DFT results

## HfAg5 in P4/mmm
HSE06 results
electronic density of states near the Fermi level (within about 0.2 eV): 0.462 states/eV per atom

## AgAl3As2Se2 in P-4m2, No. 115
rMS-RPBEl results
electron band mass: 0.15 m_0

## Cd3InAlS6 in R3m, on the lattice of Zn3InAlS6
rVV10 results
frequency of the lowest Γ-point optical mode (negative values denote imaginary frequencies): -30.81 cm-1

## RhPd in P-6m2, on the lattice of PtPd
PBEsol results
Drude plasma energy ħω_p along the c axis: 5.601 eV
bulk resistivity × MFP, directional mean: 4.942 10⁻¹⁶ Ω m²
ρλ perpendicular to the c-axis: 4.766 10⁻¹⁶ Ω m²
c-axis resistivity–mean free path product: 5.337 10⁻¹⁶ Ω m²

## GaKMg2S4 in I-42m, No. 121, cell parameters taken from Mg2AgGaS4
PBEsol results
frequency of the lowest Γ-point optical mode (negative values denote imaginary frequencies): -28.63 cm-1
mean electronic dielectric constant ε∞: 4.366
zero-frequency electronic refractive index (directional average): 2.090
birefringence n∥ − n⊥ relative to the optic axis: 0.082

## antiperovskite OPbSr3 in Pm-3m, No. 221
optB88-vdW results
volume: 27.6 Å³/atom
lab value: volume 27.32 Å³/atom (diffraction)

## NiPtSi in F-43m, No. 216
r²SCAN results
remark: without LO-TO splitting
highest optical phonon frequency at Γ: 370 cm-1

## SrCu3O4 in Cmmm, -1.5% uniaxial strain along [010], other dimensions held
TM results
calculated band gap: 0.00 eV

## CaTe3 in Aea2, No. 41
ωB97X results
remark: doubtful
calculated band gap: 4.62 eV

## K2O6RuSc in Amm2, No. 38, cell parameters taken from K2TiRuO6
r²SCAN results
electronic density of states near the Fermi level (within about 0.2 eV): 0.367 states/eV per atom
spin polarization around the Fermi energy: 75.36 %
largest on-site spin moment: 0.504 μB

## K2BaMoWO8 in R3m
CHGNet 0.3.0 (machine-learned potential) results
highest Γ-point phonon frequency of the simulation cell: 854.1 cm-1

## PdSi in Cmcm, No. 63
optB88-vdW results
calculated band gap: 0.00 eV
lab value: PdSi (B31, Pnma): band gap 0 eV (a metal, no gap)